Calculated properties

Pd3Ni3Ag2AuSn6 (#146), under biaxial strain of +2% in the (10-10) plane by hybrid DFT (HSE06) => volume 18.4 Å³/atom
CuGeSiP3 (#8), under biaxial strain of -2.25% in the (100) plane by PET-OMat-S (machine-learned potential) => volume 18.3 Å³/atom
α-elemental boron, -1.6% [11-20] uniaxial strain by MACE-MPA-0 (machine-learned potential) => volume 7.1 Å³/atom; vs lab value: unstrained B (R-3m): volume = 7.32 Å³/atom (diffraction)
AuPd2SnBi (#156) by DFT-PBEsol => volume 22.4 Å³/atom
PtNiCu2Al6 (P3m1), -0.5% biaxial strain in the (0001) plane by DFT (r2SCAN) => volume 14.6 Å³/atom
Fe6InGaB (#174), NSP calculation by DFT-PBEsol => volume 11.1 Å³/atom
Ba2OTe (#129), under biaxial strain of -2% in the (001) plane by hybrid DFT (HSE06) => volume 31.1 Å³/atom; vs lab value: unstrained Ba2OTe (P4/nmm): volume = 31.49 Å³/atom (200 K, diffraction)
PuRu3C (#221) by DFT-PBEsol => volume 13.9 Å³/atom